crystal  symmetry  method  bulk modulus [GPa]  measured
Ag3SbTe4  I-42m  r²SCAN  41  -
CuMgGe  No. 129  GGA-PBEsol  81  -
Cu$_2$LuO$_4$  No. 88  r2SCAN+U  182  -
NbNiOs  Pnma  r²SCAN  262  -
CrKCs$_2$F$_6$  No. 225  r²SCAN  41  -
TiCrO$_3$  No. 9  r2SCAN+U  211  -
AlHF$_2$  No. 15  r²SCAN  41  -
AlMnBiO$_5$  No. 55  r2SCAN+U  186  -
VTl$_3$Se$_4$  No. 217  r²SCAN  24  -
GaCuMgLi  No. 186  r²SCAN  57  -
GaYLuSbO$_7$  No. 74  r²SCAN  195  -
Sb2Te3  Pnma  r2SCAN+rVV10  26  Sb2Te3 (R-3m): bulk modulus = 40 GPa (equation of state with B' = 4.0)